DFT results

TaRuIrCo [#47], +1.2% strain applied along the [010] axis
functional: vdW-DF-cx
calculated bandgap energy: 0.00 eV

NaCaHfNbO$_6$ [#216]
functional: DFT-HSE06
calculated bandgap energy: 3.95 eV

Ba2TiSnO6 [P4mm], +2% biaxial strain in the (001) plane, other dimensions held
functional: DFT-PBE
calculated bandgap energy: 1.83 eV

Ge2SeTe [R-3m], at 0.5 GPa
functional: B3LYP
calculated bandgap energy: 1.10 eV

Mn$_2$OSe [#166], external pressure of 15 GPa
functional: DFT-PBE
calculated bandgap energy: 0.00 eV

SrCa$_2$F$_6$ [#164], (0001) biaxial strain, ε = -3.6%
functional: GW (G0W0 from PBE)
calculated bandgap energy: 10.54 eV

cubic PbTiO3 [Pm-3m]
functional: GW (G0W0 from PBEsol)
calculated bandgap energy: 3.09 eV

LuYSe2F2 [R-3m, rhombohedral], biaxially strained by -0.8% in the (0001) plane
functional: HSE06@PBE
calculated bandgap energy: 2.69 eV

MoTiN$_2$ [#123], external pressure of 2.5 GPa
functional: DFT-PBE
calculated bandgap energy: 0.00 eV

K2HgO2 [I4/mmm]
functional: DFT-r2SCAN
calculated bandgap energy: 2.46 eV

HfSnSeS$_3$, free-standing 2D crystal, in-plane uniaxial ε = -1.6%, ⊥ shortest lattice translation
functional: DFT-HSE06
calculated bandgap energy: 0.95 eV

Ga$_3$Sb$_3$N$_4$As$_2$ [#8]
functional: WC
calculated bandgap energy: 0.00 eV

Sr$_2$InSbN$_4$ [#12], (001) biaxial strain, ε = -0.75%
functional: DFT-PBE
calculated bandgap energy: 0.45 eV

alpha-HgS, (10$\bar{1}$0) biaxial strain, ε = -1.5%
functional: PBEsol+D3(BJ)
calculated bandgap energy: 0.25 eV
lab value: unstrained HgS (α (cinnabar, hexagonal), P3121): band gap = 2.0 eV

B20 CoGe [P213], at 5 GPa
functional: HSE03
calculated bandgap energy: 0.00 eV
lab value: CoGe (P213) at ambient pressure: band gap = 0 eV (metallic, no gap)

Sn$_3$STe$_2$ [#164], in the unit cell of Pb$_3$STe$_2$
functional: DFT-HSE06
remark: doubtful: the step to a band edge, which was taken from another method's bands, may not hold here
calculated bandgap energy: 0.30 eV